First-principles data

thortveitite-type calcium pyroarsenate by r2SCAN → calculated E_gap 4.47 eV
Co8Fe (space group I4/mmm) by r2SCAN → theoretical density 8.88 g/cm^3, signed distance to the hull of all other phases (positive above) 44 meV per atom, cohesive energy E_c 4.73 eV per atom, N(E_F) 0.72 per eV per atom
ordered AlAs0.75P0.25 (space group P-43m) by r2SCAN+rVV10 → atomic volume 22.1 A^3/atom
ordered Mg0.5Hg0.5SnP2 (space group I-4) by r2SCAN → heat of formation -0.21 eV per atom
SrBaSiSe4 (space group P21/m) by r2SCAN+rVV10 → atomic volume 28.8 A^3/atom
zircon-type LuVO4 (space group I41/amd) by r2SCAN → total magnetic moment per atom 0.00 Bohr magnetons per atom
Ag2BaSiS4(001) surface (space group I-42m) by r2SCAN → ionisation energy 5.27 eV
Sc4CaO6(10-1) surface (space group C2/m) by r2SCAN → specific surface energy 0.80 J/m2
AlN (space group F-43m) by r2SCAN → atomic volume 10.4 A^3/atom; vs measured: AlN (P63mc): volume = 10.43 Å³/atom (diffraction)
MgCr2O4 (magnesium chromite) (space group Fd-3m) by PBEsol → calculated minimum vertical gap between the valence and conduction bands 1.64 eV; vs measured: MgCr2O4 (Fd-3m): band gap = 2.98 eV (nanostructure)
Zn2Ti3N (space group P4132) by r2SCAN → bulk elastic modulus 155 GPa
MgO (magnesium oxide) (space group Fm-3m) by r2SCAN+U → total magnetic moment per atom 0.00 Bohr magnetons per atom
GaCa2SbN4 (space group P21) by r2SCAN → heat of formation -0.64 eV per atom
TiZr5N6 (space group P63/mcm) by r2SCAN → bulk elastic modulus 262 GPa
Ag2SnTeS2 (space group Cmc21) by derived from the RPA on the volume (on r2SCAN's orbitals) → ρ_RPA 5.38 g/cm^3
Th3Si2(100) surface (space group P4/mbm) by r2SCAN → work function Φ 2.92 eV